In the lab, Ti2CS (P63/mmc) shows a = 3.21, c = 11.22 Å (MAX phase).
Task: estimate the OFR2 result for H-phase Ti2CS.
Answer: unit cell dimension a 3.188 Å and lattice constant c 11.192 Å

Experimentally, La3Te4 (I-43d) has a = 9.619 Å (diffraction).
Q: What does r2SCAN+D4 give for Th3P4-type La3Te4?
A: The unit cell dimension a is 9.675 Å.

As measured, Os2La (P63/mmc) has a = 5.419, c = 9.083 Å (MgZn2 type (C14)).
Q: What does B3LYP give for C14 Os2La?
A: The unit cell dimension a is 5.364 Å and the lattice constant c is 9.576 Å.

Measurements on Rh2Gd (Fd-3m) find a = 7.514 Å (C15 Cu2Mg type).
Q: What does r2SCAN0 give for C15 Rh2Gd?
A: The unit cell dimension a is 7.488 Å.

When Pt2Nd (Fd-3m) is measured, a = 7.694 Å (C15 Cu2Mg type).
Q: What does revTPSS give for MgCu2-type Pt2Nd?
A: The unit cell dimension a is 7.700 Å.

Measurements on KIO4 (I41/a) find a = 5.73, c = 12.604 Å (tetragonal, H0_4).
Task: estimate the r2SCAN+D3 result for scheelite-type KIO4.
Answer: unit cell dimension a 5.700 Å and lattice constant c 12.369 Å

Measurements on ZrI3 (Pmmn) find a = 6.679, b = 12.594, c = 7.292 Å (293 K, diffraction, on the paper's own axes).
Q: What does revPBE give for ZrI3 [Pmmn] (remark: it relaxed far from the starting structure)?
A: The unit cell dimension a is 6.763 Å, the unit cell dimension b is 17.097 Å and the lattice constant c is 9.920 Å.

Task: estimate the r2SCAN0 result for LiGdF4 [I41/a].
Answer: unit cell dimension a 5.182 Å and lattice constant c 10.942 Å

Measurements on NiCl2 (R-3m) find a = 3.48 Å.
Task: estimate the HSEsol result for CdCl2-type NiCl2 [R-3m].
Answer: unit cell dimension a 3.439 Å and lattice constant c 18.574 Å

In experiments on SiP (Cmc21), a = 3.526, b = 20.563, c = 13.666 Å (single crystal, 293 K, single-crystal X-ray diffraction, on the paper's own axes).
Q: What does PBE+D3 give for o-SiP?
A: The unit cell dimension a is 3.500 Å, the unit cell dimension b is 20.403 Å and the lattice constant c is 13.205 Å.

In experiments on FeSi (P213), a = 4.487 Å (single crystal, powder X-ray diffraction).
Q: What does rVV10 give for naquite (FeSi)?
A: The unit cell dimension a is 4.466 Å.

Measurements on CdYCsSe3 (Cmcm) find a = 4.239, b = 15.819, c = 11.064 Å (153 K, diffraction, on the paper's own axes).
Task: estimate the r2SCAN+D3 result for CdYCsSe3 [Cmcm].
Answer: unit cell dimension a 4.247 Å, unit cell dimension b 15.872 Å and lattice constant c 11.098 Å